Compound & Space group & Method & Volume [Å³ per atom] & measured \\
\hline
C₁₁H₁₀Cl₄N₂Pd & P1̄ & r²SCAN+rVV10 & 12 & - \\
Bi4V2O11 & P21/c & r²SCAN & 14 & - \\
CuPd₄Sr₂As₃ & P4̄m2 & r²SCAN & 19 & - \\
Au & I4/mmm & r²SCAN & 18 & Au (Fm-3m): volume = 16.88 Å³/atom (293 K, diffraction) \\
Cs₄AsBr & C2/c & r²SCAN+rVV10 & 50 & - \\
AuPd₄La₂Sb₃ & P4̄m2 & r²SCAN & 22 & - \\
FrMnMo2O8 & C2/m & r²SCAN+U & 20 & - \\
Al₄Mg₇La₃ & C2/m & r²SCAN & 25 & - \\